- PtRu₆Ta₅(001) surface [#71], t_film = 6.3 Å: DFT-r2SCAN average DOS within approximately ±0.2 eV of the Fermi level 0.827 states/eV per atom
- HfZr2TiN4 [C2/m], (010) surface, 4.7 Å film: DFT-HSE06 electron work function 3.0 eV
- YSiGeTaO₈ [#119]: DFT-r2SCAN (remark: doubtful: it includes the strain energy of another functional's geometry) E_form -2.9 eV atom⁻¹
- SnIrLa(101̄0) surface [#189], t_film = 12.9 Å: DFT-PBEsol average DOS within approximately ±0.2 eV of the Fermi level 0.729 states/eV per atom
- SnAg₂BeSe₄ [#121], zinc at the beryllium position, site fraction 1/4: DFT-PBEsol average DOS within approximately ±0.4 eV of the Fermi level 0.190 states/eV per atom
- GeSi₃C [#166], neutral silicon on the carbon site, 40-atom supercell, referenced to the pure elements: MS0 (remark: doubtful: it includes the strain energy of another functional's geometry) ΔE_f -2.0 eV
- Hf3Zn3N [Fd-3m], Pt substituting for Zn (6-fold site), 1 in 12: DFT-PBEsol substitutional energy -1.6 eV
- Sn₂GaY₂ [#12]: MACE-MPA-0 (machine-learned potential) B_0 59 GPa
- Al₃GaIn₄P₈ [#8], germanium at the aluminum position (site 2 of 2), site fraction 1/6: DFT-PBEsol calculated widest band gap in the vicinity of the Fermi level 0.939 eV, calculated occupied-unoccupied gap 0.000 eV
- AlB₃N₄ [#160]: DFT-HSE06 calculated min. direct gap 5.475 eV
- Mg₂SiO₄ (magnesium orthosilicate) [#36], manganese at the silicon position, site fraction 1/6: DFT-PBEsol calculated widest band gap in the vicinity of the Fermi level 1.398 eV, calculated occupied-unoccupied gap 1.398 eV [observed: undoped Mg2SiO4 (forsterite, Pnma): band gap = 8.4 eV (single crystal)]
- YPo [#225]: DFT (LDA) (remark: doubtful: it includes the strain energy of another functional's geometry) E_form -1.0 eV atom⁻¹
- 3R-cuprous aluminate, phosphorus at the copper position, site fraction 1/13: r2SCAN+D3(BJ) net spin magnetic moment per cell 2 Bohr magnetons, max. atomic spin moment m_s 0.326 Bohr magnetons
- AlCuPt₂ [#123], tin at the aluminum position, site fraction 1/8: DFT-HSE06 substitutional energy 1.6 eV
- Na2AgSbBr6 [R3], S substituting for Br (site 1 of 2), 1 in 24: DFT-HSE06 calculated widest band gap in the vicinity of the Fermi level 2.339 eV, calculated occupied-unoccupied gap 0.000 eV
- PtTe(101) surface [#131], t_film = 6.8 Å: DFT-HSE06 calculated electronic band gap 0.0 eV [observed: bulk PtTe (R-3m): band gap = 0 eV (a metal, no gap)]
- In2Al4As3Sb3 [P1], S substituting for As (next to 3 Al and 1 In), 1 in 6: DFT (LDA) (remark: doubtful: it includes the strain energy of another functional's geometry) substitutional energy 0.0 eV
- 6H-FeBaO₃ [#194]: DFT-r2SCAN average DOS within approximately ±0.4 eV of the Fermi level 0.231 states/eV per atom, spin polarization ratio near the Fermi energy -90.75 %, max. atomic spin moment m_s 3.764 Bohr magnetons
- PtIr₅(101) surface [#123], t_film = 10.6 Å: HISS electron work function 5.1 eV
- D022 VPt3 [I4/mmm], Au substituting for Pt (site 1 of 2), 1 in 24: DFT-PBEsol substitutional energy 0.5 eV
- Pt₅Rh(100) surface [#65], t_film = 9.7 Å: r2SCAN+SOC surface formation energy 2.1 J/m2
- SnMg₂SiAs₄ [#82]: DFT (LDA) harmonic average of the effective mass of holes over crystal directions 0.193 m₀
- In2Te3 [P1], Sn substituting for In (4-fold site), 1 in 14: r2SCAN+D3(BJ) (remark: doubtful) unit-cell parameter a 4.237 Å, cell parameter along the c axis 10.36 Å, per-atom volume change ΔV/V_0 -2.261 %
- AlVO₄ (aluminium vanadate) [#216], titanium at the vanadium position, dopant: Ti, 25%: rVV10+U (remark: doubtful) net spin magnetic moment per cell 0.002 Bohr magnetons, max. atomic spin moment m_s 0.000 Bohr magnetons